crystal, symmetry, system, experiment, theory, cell volume per atom [A^3/atom]
NbGe2, I4/mmm, -, -, HISS+SOC, 15.9
LuHfPd2, Pm, -, -, SOGGA, 18.8
Li3PO4, I-42m, -, Li3PO4 (Pnma): volume 9.85 Å³/atom (diffraction), MACE-MPA-0 (machine-learned potential), 10.1
Ba2LiMgAu4Zn4, C2/m, -, -, GGA-PBEsol, 21.6
HgSe, P42/mnm, -, HgSe (F-43m): volume 27.98 Å³/atom (diffraction), Stillinger-Weber (force field), 30.3
A15 Nb3Rh, -, -, volume 16.73 Å³/atom (diffraction), LAK, 18.1
BaAgSiGe2, I4mm, -, -, r²SCAN, 22.2
MgCd2HgS4, Pm, uniaxially strained by +1.2% along [001], -, r²SCAN, 24.9
CeCuOS, P4/nmm, -, volume 16.06 Å³/atom (diffraction), MACE-MPA-0 (machine-learned potential), 16.4
RbAgInF6, C2, -, -, GGA-PBEsol, 19.2
NbAgIn2, P4/mmm, -, -, HSE, 19.3
H, I4/mmm, at 2 GPa, -, LDA, 6.2
CuAuCdGeS3Te, P1, 4 GPa, -, r²SCAN, 21.6
AlInS3, Cc, -, -, PET-OMat-S+D3(BJ) (machine-learned potential), 26.2
wurtzite GaN, P63mc, -, volume 11.52 Å³/atom (diffraction), GGA-PBEsol, 11.4
K2Pb2O3, I213, -, volume 21.31 Å³/atom (diffraction), vdW-DF3-opt2, 21.0
Pd5SnSe2, I4/mmm, "(001) biaxial strain, ε = +3%", -, r²SCAN+D3(BJ)-ATM, 18.5
Nb3AlC2, P63/mmc, -, -, HISS, 13.1
GeSi5, I-4m2, 2 GPa, -, GFN1-xTB (tight binding), 21.9
Na2Li2SSe, P4mm, -, -, r²SCAN, 18.6
Y4CuZn, P4/mmm, -, -, GGA-PBEsol, 24.6
BeZn5Te6, P3m1, -, -, PET-MAD-S 1.6 (machine-learned potential), 27.6
Ba2CuSe3, Immm, -, -, HISS, 30.1
stannite Cu2CdSnSe4, I-42m, -, volume 24.26 Å³/atom (diffraction), HISS, 24.5